| formula | space group | system | functional | remark | result | experimental value |
|---|---|---|---|---|---|---|
| TaMo2ReS8 | P3m1 | - | PBE | - | density of states within about 0.4 eV of the Fermi energy 0.369 states/eV per atom; spin polarisation near the Fermi level 6.00 %; largest on-site spin moment 0.217 μ_B | - |
| L10 PtFe | P4/mmm, #123 | - | PBEsol | not the ground state; doubtful: the run may have ended in a false, metastable or unconverged electronic or spin state | density of states within about 0.4 eV of the Fermi energy 1.158 states/eV per atom; largest on-site spin moment 2.781 μ_B | ordered moment 2.8 μB (for Fe, by neutron diffraction, on a bulk sample) |
| HfMoN2 | P-6, #174 | - | rSCAN | - | density of states within about 0.4 eV of the Fermi energy 0.179 states/eV per atom | - |
| TaMo3As4 | Cmc21 | - | vdW-DF-cx | - | density of states within about 0.4 eV of the Fermi energy 0.589 states/eV per atom | - |
| Ta2Mo2SeTe7 | P3m1, #156 | - | r2SCAN | - | density of states within about 0.4 eV of the Fermi energy 0.416 states/eV per atom | - |
| NbHf3O8 | P2/m, #10 | +3% [010] uniaxial strain | PBE | doubtful | density of states within about 0.4 eV of the Fermi energy 0.304 states/eV per atom | - |
| BaSrRuTiO6 | P4/nmm, #129 | - | PBE | - | density of states within about 0.4 eV of the Fermi energy 0.326 states/eV per atom; spin polarisation near the Fermi level 6.76 %; largest on-site spin moment 0.559 μ_B; relative energy E_rel (reference: F-43m ordering) 14.81 meV per atom | - |
| Li2AgGe | R-3m | at 1.5 GPa | r2SCAN | - | density of states within about 0.4 eV of the Fermi energy 0.160 states/eV per atom | - |